Calculations on the (0001) face of β-Si3N4 (t_film = 4.4 Å) with PBE yield an ionization potential of 5.86 eV.
As measured, CdTe (F-43m) has an ionisation energy of 5.9 eV (photoemission threshold). Calculations on the (10-10) face of hexagonal CdTe (t_film = 11.9 Å) with PBEsol yield an ionization potential of 5.27 eV.
With LDA, we obtain for the (010) face of ordered Hf0.5Zr0.5O2 (Pmmn) (t_film = 5.4 Å) an ionization potential of 5.14 eV.
In the lab, the (111) surface of Cu2O (Pn-3m) shows an ionisation energy of 5.78 eV ((111) face, 90 K, 6 eV laser photoemission). Calculations on the (111) face of cuprite (Cu2O) (t_film = 7.3 Å) with PBEsol yield an ionization potential of 4.89 eV.